{"compound": "orthorhombic Mo1 S9 W2", "space_group": "Cmmm", "method": "DFT (LDA)", "DOS near E_F (about ±0.4 eV) [states/eV per atom]": 0.655}
{"compound": "tetragonal In1 P1 S4", "space_group": "I4̄", "system": "+2% isotropic strain within the (001) plane", "method": "DFT-PBE", "lattice parameter a [angstrom]": 5.966, "c-axis lattice parameter [angstrom]": 8.958, "density ρ [g/cm³]": 2.855, "average nearest-neighbor distance [angstrom]": 2.139, "minimum distance from S to its nearest neighbors [angstrom]": 2.061, "longest S bond length in the first coordination shell [angstrom]": 2.061, "measured": "unstrained In1 P1 S4 (I-4): a = 5.6, c = 9.02 Å (structure determination); unstrained In1 P1 S4 (tetragonal, I-4): density = 3.177 g/cm³ (calculated from X-ray cell)"}
{"compound": "monoclinic Ca1 Cd1 I4", "space_group": "C2/m", "method": "PBEsol+D3", "bulk modulus K [GPa]": 24}
{"compound": "trigonal Ge2 Sc2 Te5", "space_group": "P3m1", "system": "ordered P3m1 structure with 14% unlike-atom pairs", "method": "rev-vdW-DF2", "formation energy [eV per atom]": -0.7}